crystal  space group  system  functional  remark  result  measured
niobium diphosphide (1 0 0)  C2/m, monoclinic  3.9 Å thick layer  DFT (r2SCAN)  -  specific surface energy 2.13 J m⁻²  -
InGaS3  R32  Ge substituting for Ga, 25% Ge  mBJ  -  computed largest gap near EF 0.772 eV; computed ε(lowest unoccupied) − ε(highest occupied) 0.000 eV  undoped InGaS3 (P61): band gap = 2.73 eV (imaging spectroscopic ellipsometry)
GeSiO4  P21  neutral Si interstitial, 24-atom cell  DFT (PBEsol)  -  largest displacement of a host atom 2.158 Å  -
Y2CoAgBi2  R3m  (11-20) surface, 4.6 Å film  PET-OMat-S (machine-learned potential)  -  specific surface energy 0.79 J m⁻²  -
bcc iron  -  -  DFT (LDA)  -  net spin moment 2.16 μB/atom  saturation moment per atom = 2.22 μB (ground state)
PdNi3Si4  Pm, monoclinic  Zn-for-Ni substitution (Zn_Ni) (site 3 of 3), 16.7% Zn substitution  DFT (PBEsol)  -  electronic density of states near the Fermi level (within about 0.4 eV) 0.331 states/eV per atom  -
α-Zr  P63/mmc  neutral Zr interstitial, 36-atom cell, from the pure elements  DFT (LDA)  doubtful: it includes the strain energy of another functional's geometry  E_form 1.85 eV  -
CoNi3Si4  R3  Al substituting for Si (next to 1 Co, 6 Ni and 6 Si), 6.25% Al  DFT (r2SCAN)  doubtful: the average over energy may be far from the value at the Fermi level itself, and can even change the other way  electronic density of states near the Fermi level (within about 0.4 eV) 0.277 states/eV per atom  -
GeSn2N4  P21/m, monoclinic  -  DFT (r2SCAN)  -  average volume per atom 15.2 Å3/atom  -
BiSbS3  C2/m  sheet, 1 layer  HSEsol  -  conduction band minimum below the vacuum level 4.77 eV  -
W3MoSe4TeS3  Pm, monoclinic  -  PBE+D3(BJ)  -  average volume per atom 19.4 Å3/atom  -
Sn3Ge3SeS2Te3  Cm  (010) surface, 12.4 Å film  DFT (PBE)  doubtful: it includes the strain energy of another functional's geometry  specific surface energy 0.17 J m⁻²  -